We ran DFT-r2SCAN on In3GaBSb5 (space group R3m) and found that its cell volume per atom is 30.5 Å3/atom.
We ran DFT-PBEsol on triclinic Al₁₂NiCo (space group P1̄, no. 2) and found that its cell volume per atom is 15.2 Å3/atom.
We ran PBE0 on wurtzite CdS and found that its cell volume per atom is 25.5 Å3/atom. When CdS (P63mc) is measured, the volume is 25.12 Å³/atom (diffraction).
We ran r²SCAN+D3(BJ)-ATM on CaSiS3 (space group Pm-3m) and found that its cell volume per atom is 19.1 Å3/atom.
When Ti2V2Si4As3P (space group I4mm) is calculated with PET-OMat-S (machine-learned potential), the cell volume per atom is 14.9 Å3/atom.
When Sc2CoAl (space group P4/mmm) is calculated with DFT-r2SCAN, the cell volume per atom is 17.7 Å3/atom.
When Cu2SrSnSe4 (space group I-42m) (at 6 GPa) is calculated with DFT-HSE06, the cell volume per atom is 22.3 Å3/atom.
When Ta3Pb (space group I-42m) (-1.5% biaxial strain in the (110) plane) is calculated with DFT-PBEsol, the cell volume per atom is 19.3 Å3/atom.
When cubic ordered Au₂Zn₀.₅Cd₀.₅O₄ (space group F4̄3m, no. 216) is calculated with SevenNet-l3i5 (machine-learned potential), the cell volume per atom is 14.2 Å3/atom.
We ran MS0 on Y2InC (space group P63/mmc) and found that its cell volume per atom is 22.9 Å3/atom.
When orthorhombic Cu₃BaO₄ (space group Cmmm, no. 65) (under uniaxial strain of -1.5% in the [100] direction) is calculated with DFT-PBEsol, the cell volume per atom is 14.7 Å3/atom. Measurements on unstrained Cu3BaO4 (Cmmm) find a volume of 14.97 Å³/atom (diffraction).
When cubic BiBaO₃ (space group Pm3̄m, no. 221) (P = 6 GPa) is calculated with WC, the cell volume per atom is 16.1 Å3/atom. Measurements on BiBaO3 (C2/m) at ambient pressure find a volume of 16.42 Å³/atom (diffraction).